First-principles data

La₂Ni₂SnSiC₂ (P4mm) was studied in PET-OMat-S (machine-learned potential), where its average volume per atom equals 17.8 A^3/atom.
Mg2V2O7 (P-1) (+3% biaxial strain in the (001) plane) was studied in r²SCAN (remark: doubtful), where its average electron effective mass equals 5.77 m0.
Yb₂O₂Te (P3̄m1) (at 3 GPa) was studied in PBEsol, where its compression modulus equals 130 GPa.
Within PBE+U, RbLaNiO₃ (C2/m) is found to have a heat of formation of -2.25 eV per atom.
Within SevenNet-0 (machine-learned potential), SrCoSb (P63/mmc) is found to have a heat of formation of -0.39 eV per atom.
Within r²SCAN, Li₃AsO₄ (lithium orthoarsenate) (P4̄3n) is found to have an optical absorption threshold at 10 per micron of 5.662 eV, a spectral reflectance at 589 nm of 7.224 %, a real part of the complex refractive index at 589 nm of 1.735, an imaginary refractive index (589 nm) of 0.000, a real part of the complex refractive index at 193 nm of 2.104 and an imaginary refractive index (193 nm) of 0.321.
Within r²SCAN, Mn₂CuAl₅ (Amm2) is found to have a calculated band-gap energy of 0.00 eV.
Within PBEsol, WMo₃CrC₅ (Amm2) is found to have a calculated band-gap energy of 0.00 eV.
Mg₂NiGaO₆ (R3) (-0.5% biaxial strain in the (0001) plane) was studied in vdW-DF2, where its mean density of states in a window of roughly ±0.2 eV centred on E_F equals 0.564 states/eV per atom, its spin polarisation near the Fermi level equals -77.80 % and its maximum local spin moment equals 0.196 μ_B.
Within PET-MAD-S 1.6 (machine-learned potential), Si₅Ge₃C₂ (Cm) (at 9 GPa) is found to have an average volume per atom of 15.3 A^3/atom.
Within PBEsol+SOC, FeO (P63/mmc) (spins parallel) is found to have a mean density of states in a window of roughly ±0.4 eV centred on E_F of 0.641 states/eV per atom, a maximum local spin moment of 3.578 μ_B and a magnitude of the largest atomic orbital magnetic moment of 0.057 μ_B. Experimentally, FeO (Fm-3m) has an ordered moment of 4.03 μB (for Fe, for the composition Fe₀.₉₉O, at 8 K, by neutron diffraction, on a powder).
Within r²SCAN, Mg4IrNiIn2 (P-6m2) (on the lattice of Mg4IrPtIn2) is found to have a compression modulus of 72 GPa.